tetragonal Mn2Ir4TlAl (#123) / rVV10 (remark: not the ground state) / vL (polycrystal): 4.438 km s⁻¹ / polycrystalline transverse sound velocity: 2.320 km s⁻¹ / elastic-constant Debye temperature TD: 311.6 K
orthorhombic molybdenum(VI) oxide (#63), [010] axis strained uniaxially by -1% / BEEF-vdW (remark: doubtful: it relaxed to a cell whose proportions differ from the given one's by over 8%) / volume: 14.0 Å^3/atom; vs experimental value: unstrained MoO3 (Pnma): volume 12.69 Å³/atom (diffraction)
PbGe4O9 (C2), +3.6% uniaxial strain along [100], other dimensions held / DFT (r2SCAN) (remark: doubtful) / conduction-band effective mass: 1.53 m_0
cubic InMn4NiSe8 (#216) / PBEsol+DMFT / maximum PM-phase persistent d-shell moment: 3.677 Bohr magnetons / largest unscreened (instantaneous) d-shell local moment: 3.841 Bohr magnetons
Nb2Co5NiAl4 (I4/mmm) / DFT (r2SCAN) / E_form: -0.39 eV per atom
SrCoGaO6 (P312) / PET-OMat-S (machine-learned potential) (remark: without LO-TO splitting) / highest-frequency Γ mode without LO–TO splitting: 564 cm⁻¹
trigonal Ba2MnO3 (#164), at 8 GPa / LDA+U / magnetic moment per atom: 0.83 Bohr magnetons per atom
Hf2InN (R-3m), +2% uniaxial strain along [11-20] / DFT (r2SCAN) / volume: 16.8 Å^3/atom
tetragonal Y2Pd2O5 (#84), cell parameters taken from Y2Co2O5 / PET-OMat-S (machine-learned potential) / G_Hill: 63.65 GPa / aggregate Young's modulus Y (VRH): 172.9 GPa / C11: 286.0 GPa / C12: 142.6 GPa / C13: 149.9 GPa / C33: 387.9 GPa
orthorhombic hafnia (#60), [001] axis strained uniaxially by -1.5% / hybrid DFT (HSE06) (remark: doubtful) / orientationally averaged effective hole mass (harmonic average): 2.556 m_0
monoclinic ditungsten pentoxide (#15) / AM05 / near-Fermi-level density of states (DOS, window half-width ≈ 0.4 eV): 0.316 states/eV per atom
MgBeMn2Te4 (R3m) / MACE-MPA-0 (machine-learned potential) (remark: not the ground state) / wavenumber of the lowest-lying optical phonon at the Brillouin zone centre (negative if imaginary): 28.87 cm⁻¹
orthorhombic YAuSnS3 (#63) / hybrid DFT (HSE06) / calculated Eg^dir: 1.489 eV
Li2CsAsI6 (R-3) / MACE-MPA-0 (machine-learned potential) / C44: 1.87 GPa / Hill-averaged Poisson ratio: 0.295 / vL (polycrystal): 1.882 km s⁻¹ / polycrystalline transverse sound velocity: 1.015 km s⁻¹ / elastic-constant Debye temperature TD: 95.34 K
rhombohedral BaMoF6 (#148) / DFT (r2SCAN) / magnetic moment per atom: 0.25 Bohr magnetons per atom
Nb2FeNi9 (P4/mmm) / hybrid DFT (HSE06) (remark: doubtful) / volume: 11.7 Å^3/atom
tetragonal Sr2TiRuO6 (#123), P4/mmm ordered phase, 67% dissimilar pairs / mBEEF (remark: doubtful: it includes the strain energy of another functional's geometry) / ΔE vs. Fm-3m order: 19.95 meV atom⁻¹
monoclinic Na2InNiF8 (#10) / r2SCAN+rVV10 / calculated Eg: 1.11 eV
tetragonal Mg2CuAlTe4 (#121) / DFT (r2SCAN) / E_form: -0.72 eV per atom
tetragonal Ca2Pd3AgGa4 (#115), under biaxial strain of +0.5% in the (001) plane / PET-OMAD-S (machine-learned potential) / strain energy per atom: 0.135 meV atom⁻¹ / mean in-plane stress σ∥ (positive = tensile): 0.227 GPa
Ba6SbP5 (P31m) / GAM / calculated Eg^dir: 0.698 eV
Ni3S (C2/m), +5.4% shear strain between [010] and [100] / DFT (PBEsol) / near-Fermi-level density of states (DOS, window half-width ≈ 0.2 eV): 0.946 states/eV per atom / strain energy per atom: 7.197 meV atom⁻¹ / shear stress: 3.709 GPa
monoclinic C14H10N2 (#14), at 2 GPa / PBEsol+D3 / volume: 7.8 Å^3/atom; vs experimental value: C14H10N2 (P21/c) at ambient pressure: volume 9.51 Å³/atom (296 K, diffraction)
monoclinic PdSnS2Te (#12) / OFR2 / conduction-band effective mass: 0.31 m_0